With DFT-r2SCAN, we obtain for cubic perovskite AgTaO3 (remark: doubtful: two programs disagree under PBEsol) a lowest ω_opt(Γ) (< 0 if imaginary) of 18.20 cm⁻¹.

With DFT-r2SCAN, we obtain for PdNi2InSb (No. 156) a lowest ω_opt(Γ) (< 0 if imaginary) of 87.06 cm⁻¹.

With r²SCAN+SOC, we obtain for SnZn3Se3Te (No. 160) a N(E) within ~0.2 eV of E_F of 0.157 states/eV per atom.

With optB88-vdW, we obtain for Cs4TlI3Cl2 (No. 1) a calculated energy gap of 3.71 eV.

Calculations on CaCu3B (No. 187) with DFT-PBEsol yield a K_0 of 94 GPa.

With DFT (LDA), we obtain for HfO2 (P42/nmc) (at 5 GPa) a calculated energy gap of 4.49 eV. Experiment gives HfO2 (P21/c) at ambient pressure a band gap of 5.9 eV.

Calculations on BaSrFe2N6 (Fm-3m) with DFT-PBEsol yield a lowest ω_opt(Γ) (< 0 if imaginary) of -230.8 cm⁻¹.

Calculations on CaRu3B2 (No. 191) (using the CaCo3B2 cell parameters) with DFT (LDA) yield a N(E) within ~0.2 eV of E_F of 0.700 states/eV per atom.

With SCAN, we obtain for ZrIrAuIn (No. 216) a calculated energy gap of 0.00 eV.

Calculations on SbGaO3 (No. 54) with DFT-HSE06 yield a heat of formation of -1.55 eV atom⁻¹.

Calculations on thortveitite-type Sc2Ge2O7 with HSE06+BSE yield a lowest direct exciton binding energy of 0.879 eV, a spectral position of the lowest-energy bright exciton of 5.465 eV and a n(589 nm) with excitonic effects of 1.992. Measurements on Sc2Ge2O7 (C2/m) find a refractive index of 1.847.

With DFT-PBEsol, we obtain for Pb2CdS2Se (No. 8) (biaxial ε_∥ = +2%, (001) plane) (remark: doubtful) an average high-frequency dielectric constant of 13.87 and a zero-frequency electronic refractive index (directional average) of 3.724.

Calculations on NbTa4 (No. 139) with SevenNet-0 (machine-learned potential) yield a Hill shear modulus of 10.67 GPa, a VRH Young's modulus of 31.42 GPa, an elastic stiffness coefficient c11 of 224.9 GPa, an elastic stiffness coefficient c12 of 178.1 GPa, an elastic stiffness coefficient c13 of 178.3 GPa and an elastic stiffness coefficient c33 of 226.1 GPa.

Calculations on Hf7Ir (No. 139) with DFT-PBEsol yield a K_0 of 128 GPa.

Calculations on TiRu2RhAl2 (Cmmm) (-1.2% uniaxial strain along [010]) with MACE-MPA-0 (machine-learned potential) yield an elastic strain energy of 1.926 meV atom⁻¹ and a uniaxial stress σ (positive in tension) of -3.693 GPa.

Calculations on Ti6GaAs2 (No. 189) with DFT-PBEsol yield a heat of formation of -0.75 eV atom⁻¹.

With GFN1-xTB (tight binding), we obtain for Si7C (Amm2) (+3.38% shear strain between [100] and [001]) (remark: doubtful: this method may have relaxed the cell to another structure than the given one) a lowest ω_opt(Γ) (< 0 if imaginary) of 95.05 cm⁻¹.

With DFT (LDA), we obtain for YAlCO (R-3m) a heat of formation of -1.82 eV atom⁻¹.

With DFT-r2SCAN, we obtain for MgCd2STe2 (No. 8) a K_0 of 45 GPa.

Calculations on Co2Al3 (No. 139) with AM05+SOC yield a total magnetic moment per atom of 0.19 μ_B/atom.

Calculations on Sc3As2S (No. 71) with HISS yield a N(E) within ~0.2 eV of E_F of 0.217 states/eV per atom.

Calculations on thortveitite (Sc2Si2O7) (C2/m) with optB86b-vdW yield a V/N of 11.6 Å³/atom. When it is measured, the volume is 11.47 Å³/atom (diffraction).

With DFT-HSE06, we obtain for SrPdCuZn (No. 160) a N(E) within ~0.2 eV of E_F of 0.359 states/eV per atom and an avg. Fermi velocity v_F of 8.217 10⁵ m/s.

Calculations on SnPbAuI7 (P1) with DFT-PBEsol (remark: without LO-TO splitting) yield a highest-frequency Γ mode without LO–TO splitting of 187 cm⁻¹.

Calculations on Ni3PtAl8 (No. 221) with DFT-PBEsol yield a heat of formation of -0.54 eV atom⁻¹.

With rSCAN, we obtain for AlBP2 (No. 156) a V/N of 16.0 Å³/atom.

With TPSS, we obtain for Ta4NbV2 (No. 65) (remark: doubtful: it includes the strain energy of another functional's geometry) a heat of formation of 0.03 eV atom⁻¹.

With DFT (LDA), we obtain for Sc2HfSnC (No. 123) a V/N of 17.4 Å³/atom.

With DD-r²SCANH, we obtain for GaAl5PAs5 (No. 156) (under biaxial strain of +2.4% in the (0001) plane, other dimensions fixed) a calculated energy gap of 2.01 eV.

With DFT-r2SCAN, we obtain for Fe2SnGe (No. 123) a V/N of 13.3 Å³/atom.

With PET-OMat-S (machine-learned potential), we obtain for BaIrNiCu (R3m) (+0.8% biaxial strain in the (0001) plane) an elastic strain energy of 2.086 meV atom⁻¹ and an average in-plane stress (σ_xx + σ_yy)/2 (tensile > 0) of 1.953 GPa.

Calculations on SrRhZnAl2 (I4mm) with DFT-PBEsol yield an elastic stiffness coefficient c33 of 118.7 GPa, an elastic stiffness coefficient c44 of 41.91 GPa, an isotropic Poisson ratio (VRH) of 0.293, a longitudinal wave speed c_L in a polycrystal of 4.742 km s⁻¹, a v_t (polycrystal) of 2.563 km s⁻¹ and an elastic Debye temperature θ_D of 316.0 K.